DFT results

formula & space group & case & functional & remark & result & measured \\
\hline
spinel mercury thioindate & - & - & r2SCAN+rVV10, corrected for spin-orbit coupling & - & formation energy per atom -0.7 eV per atom & - \\
AgBiP2Se6 & R-3 & - & BEEF-vdW & - & lattice parameter a 6.823 angstrom; c-axis lattice parameter 43.332 angstrom & a = 6.644, c = 39.636 Å (powder X-ray diffraction) \\
CaCuP2O7 & P21/c & - & r2SCAN+D3 & - & volume per atom 12 Å^3/atom & volume 11.77 Å³/atom (diffraction) \\
Cs2HgSe2 & Pbam & - & LAK & - & volume per atom 42 Å^3/atom & volume 39.83 Å³/atom (100 K, diffraction) \\
calcium aluminum silicon nitride & Cc & - & LDA & - & lattice parameter a 9.784 angstrom; b-axis length 5.601 angstrom; c-axis lattice parameter 4.988 angstrom; lattice parameter β 90.16 ° & - \\
B2 RuGa & Pm-3m & - & PET-OMATPES (a learned potential that was trained on r2SCAN), at its own relaxed structure and not DFT's & - & formation energy per atom -0.3 eV per atom & formation enthalpy -0.3669 eV/atom (powder, high-temperature direct synthesis calorimetry) \\
BaCuTeF & P4/nmm & - & PBEsol & - & formation energy per atom -1.9 eV per atom & - \\
KF & Fm-3m & on the r2SCAN structure & G0W0 from r2SCAN & - & theoretical Eg 10.6 eV & band gap 11.0 eV (NaCl structure, approximate value) \\
iron(II) metasilicate orthopyroxene & - & - & HSEsol & - & isotropic modulus of rigidity 54.9 GPa; Young's modulus of a randomly oriented polycrystal 137 GPa; ν (polycrystalline) 0.247; elastic modulus C11 150 GPa; elastic modulus C12 63.4 GPa; elastic modulus C13 33.2 GPa & shear modulus 54 GPa (ferrosilite), Poisson's ratio 0.28 (295 K, Voigt-Reuss-Hill average of measured elastic constants) \\
natalyite (NaVSi2O6) & - & - & optB86b-vdW & - & lattice parameter a 9.740 angstrom; b-axis length 8.731 angstrom; c-axis lattice parameter 5.265 angstrom; lattice parameter β 106.68 ° & a = 9.634, b = 8.741, c = 5.296 Å (on the paper's own axes) \\
BaSm2ZnO5 & Pnma & - & HSE06 & - & ε(0) 24 & static permittivity 19.5 (ceramic, microwave frequency) \\
vacancy-ordered double perovskite cesium hexabromostannate(IV) & Fm-3m & - & LAK & - & volume per atom 36 Å^3/atom & - \\
lithium metagermanate & Cmc21 & - & AM05 & - & volume per atom 11 Å^3/atom & volume 10.66 Å³/atom (diffraction) \\
Be3Mn4Si3O12S & P-43n & - & PBE+D3 & D3 may have made this false & incompressibility 116 GPa & bulk modulus 111 GPa (helvite, single crystal, single-crystal compression) \\
orthorhombic YbFO & - & - & HSEsol & - & theoretical Eg (direct) 3.54 eV & optical gap 2.1 eV (orthorhombic) \\
antifluorite rubidium(I) oxide & Fm-3m & - & RPBE & - & lattice parameter a 7.065 angstrom & a = 6.74 Å (fluorite, X-ray diffraction) \\